DFT results

## rhombohedral Cu2BrCl (space group R-3m, rhombohedral)
HSE06 results
calculated bandgap: 2.05 eV

## BaBeSiO4 (space group Cm)
r²SCAN results
net spin moment: 0.00 μ_B/atom

## orthorhombic AgInSiTe4 (space group Cmcm, orthorhombic)
r²SCAN+rVV10 results
mass density: 5.82 g/cc
E_hull (compound itself excluded from the hull): 151 meV atom⁻¹
E_coh per atom: 3.04 eV per atom
density of states at the Fermi energy: 0.25 per eV per atom

## rhombohedral NaNbO3 (sodium niobate) (space group R3m, rhombohedral)
HSE06 results
calculated minimum vertical gap between the valence and conduction bands: 4.80 eV
experimental value: NaNbO3 (Pbcm): smallest direct gap 4.45 eV (295 K, spectroscopic ellipsometry)